Calculations on Al2Ni4ZrSc (P-6m2) with DFT-r2SCAN yield a resistivity from phonons at 300 K (in the basal plane) of 26.94 μΩ cm, a resistivity from phonons at 300 K (along c) of 46.14 μΩ cm, an electron-phonon coupling constant λ of 0.492 and an electrons' mean free path at 300 K of 3.989 nm.
With DFT-r2SCAN, we obtain for Sc2AsSe (R-3m) a resistivity from phonons at 300 K (in the basal plane) of 17.96 μΩ cm, a resistivity from phonons at 300 K (along c) of 22.47 μΩ cm, an electron-phonon coupling constant λ of 0.282 and an electrons' mean free path at 300 K of 8.089 nm.
With DFT-r2SCAN, we obtain for MgScRh (P-62m) a resistivity from phonons at 300 K (in the basal plane) of 49.65 μΩ cm, a resistivity from phonons at 300 K (along c) of 47.23 μΩ cm, an electron-phonon coupling constant λ of 0.505 and an electrons' mean free path at 300 K of 3.828 nm.
Calculations on Zn3ZrTi2 (P4/mmm) (on the lattice of Ti2NbZn3) with DFT-r2SCAN (remark: doubtful) yield a resistivity from phonons at 300 K (in the basal plane) of 19.05 μΩ cm.
Calculations on Sn2Al3RhSc3 (P-62m) with DFT-r2SCAN yield a resistivity from phonons at 300 K (in the basal plane) of 32.34 μΩ cm, a resistivity from phonons at 300 K (along c) of 34.77 μΩ cm, an electron-phonon coupling constant λ of 0.248 and an electrons' mean free path at 300 K of 8.796 nm.
With DFT-r2SCAN, we obtain for Rh3TiY2 (P4/mmm) a resistivity from phonons at 300 K (in the basal plane) of 27.78 μΩ cm, a resistivity from phonons at 300 K (along c) of 27.18 μΩ cm, an electron-phonon coupling constant λ of 0.386 and an electrons' mean free path at 300 K of 6.066 nm.
With DFT-PBEsol, we obtain for WNb2TiN4 (P3m1) (remark: doubtful) a resistivity from phonons at 300 K (in the basal plane) of 43.91 μΩ cm, a resistivity from phonons at 300 K (along c) of 778.1 μΩ cm, an electron-phonon coupling constant λ of 0.467 and an electrons' mean free path at 300 K of 6.506 nm.
With DFT-r2SCAN, we obtain for MoHfN2 (P-6) a resistivity from phonons at 300 K (in the basal plane) of 44.80 μΩ cm, a resistivity from phonons at 300 K (along c) of 42.96 μΩ cm, an electron-phonon coupling constant λ of 0.224 and an electrons' mean free path at 300 K of 9.181 nm.
With DFT-r2SCAN, we obtain for Pt3Ta (P4/mmm) a resistivity from phonons at 300 K (in the basal plane) of 8.954 μΩ cm, a resistivity from phonons at 300 K (along c) of 32.14 μΩ cm, an electron-phonon coupling constant λ of 0.506 and an electrons' mean free path at 300 K of 6.489 nm.
Calculations on PdAu (I4_1/amd) (on the lattice of PtPd) with DFT-r2SCAN yield a resistivity from phonons at 300 K (in the basal plane) of 2.950 μΩ cm, a resistivity from phonons at 300 K (along c) of 3.525 μΩ cm, an electron-phonon coupling constant λ of 0.067 and an electrons' mean free path at 300 K of 52.73 nm. In the lab, unstrained PdAu (alloy, Fm-3m) shows a resistivity of 23.53 μΩ cm (293 K, recommended value from a critical evaluation of measurements).
With DFT-r2SCAN, we obtain for Zr3Sc (P4/mmm) (remark: doubtful) a resistivity from phonons at 300 K (in the basal plane) of 97.31 μΩ cm, a resistivity from phonons at 300 K (along c) of 127.8 μΩ cm, an electron-phonon coupling constant λ of 1.622 and an electrons' mean free path at 300 K of 1.386 nm.
Calculations on ZnPd6Ta (P4/mmm) with DFT-r2SCAN yield a resistivity from phonons at 300 K (in the basal plane) of 12.60 μΩ cm, a resistivity from phonons at 300 K (along c) of 30.74 μΩ cm, an electron-phonon coupling constant λ of 0.195 and an electrons' mean free path at 300 K of 18.68 nm.
With DFT-r2SCAN, we obtain for AlTaSi (P3_212) a resistivity from phonons at 300 K (in the basal plane) of 27.61 μΩ cm, a resistivity from phonons at 300 K (along c) of 37.97 μΩ cm, an electron-phonon coupling constant λ of 0.455 and an electrons' mean free path at 300 K of 7.605 nm.
Calculations on AgYSi (P6_3mc) (on the lattice of YAgGe) with DFT-PBEsol (remark: doubtful) yield a resistivity from phonons at 300 K (in the basal plane) of 29.38 μΩ cm, a resistivity from phonons at 300 K (along c) of 92.66 μΩ cm, an electron-phonon coupling constant λ of 0.109 and an electrons' mean free path at 300 K of 21.79 nm.
Calculations on Y2MgAl (P4/mmm) (on the lattice of Y2ZnAl) with DFT-PBEsol yield a resistivity from phonons at 300 K (in the basal plane) of 60.48 μΩ cm, a resistivity from phonons at 300 K (along c) of 45.43 μΩ cm, an electron-phonon coupling constant λ of 0.378 and an electrons' mean free path at 300 K of 4.425 nm.
Calculations on Ag4TiMg3 (P4/mmm) (on the lattice of Mg3ScAg4) with DFT-PBEsol yield a resistivity from phonons at 300 K (in the basal plane) of 24.06 μΩ cm, a resistivity from phonons at 300 K (along c) of 18.92 μΩ cm, an electron-phonon coupling constant λ of 0.284 and an electrons' mean free path at 300 K of 6.909 nm.
With DFT-r2SCAN, we obtain for SrSi2 (P6_3/mmc) a resistivity from phonons at 300 K (in the basal plane) of 22.62 μΩ cm, a resistivity from phonons at 300 K (along c) of 26.38 μΩ cm, an electron-phonon coupling constant λ of 0.379 and an electrons' mean free path at 300 K of 10.22 nm.
Calculations on Ta3VCN3 (P3m1) with DFT-r2SCAN yield a resistivity from phonons at 300 K (in the basal plane) of 23.05 μΩ cm, a resistivity from phonons at 300 K (along c) of 223.5 μΩ cm, an electron-phonon coupling constant λ of 0.321 and an electrons' mean free path at 300 K of 5.634 nm.
Calculations on Y3N2 (P-3m1) with DFT-PBEsol yield a resistivity from phonons at 300 K (in the basal plane) of 15.98 μΩ cm, a resistivity from phonons at 300 K (along c) of 105.5 μΩ cm, an electron-phonon coupling constant λ of 0.210 and an electrons' mean free path at 300 K of 10.68 nm.
Calculations on AlCo2Ge2 (P-3m1) with DFT-r2SCAN yield a resistivity from phonons at 300 K (in the basal plane) of 12.32 μΩ cm, a resistivity from phonons at 300 K (along c) of 18.72 μΩ cm, an electron-phonon coupling constant λ of 0.222 and an electrons' mean free path at 300 K of 12.33 nm.
With DFT-r2SCAN, we obtain for MoTi3Ge2 (P-3m1) a resistivity from phonons at 300 K (in the basal plane) of 88.64 μΩ cm, a resistivity from phonons at 300 K (along c) of 42.34 μΩ cm, an electron-phonon coupling constant λ of 0.689 and an electrons' mean free path at 300 K of 2.433 nm.
Calculations on AlIn2NSb2 (P3m1) with DFT-r2SCAN (remark: doubtful) yield a resistivity from phonons at 300 K (in the basal plane) of 88.35 μΩ cm, a resistivity from phonons at 300 K (along c) of 168.0 μΩ cm, an electron-phonon coupling constant λ of 0.366 and an electrons' mean free path at 300 K of 6.317 nm.
With DFT-PBEsol, we obtain for CaPdN (P42/mmc) a resistivity from phonons at 300 K (in the basal plane) of 4.283 μΩ cm, a resistivity from phonons at 300 K (along c) of 121.9 μΩ cm, an electron-phonon coupling constant λ of 0.126 and an electrons' mean free path at 300 K of 22.53 nm.
With DFT-PBEsol, we obtain for ordered Hf0.5Ti0.5B2 (P6/mmm) a resistivity from phonons at 300 K (in the basal plane) of 5.067 μΩ cm, a resistivity from phonons at 300 K (along c) of 7.636 μΩ cm, an electron-phonon coupling constant λ of 0.112 and an electrons' mean free path at 300 K of 42.17 nm.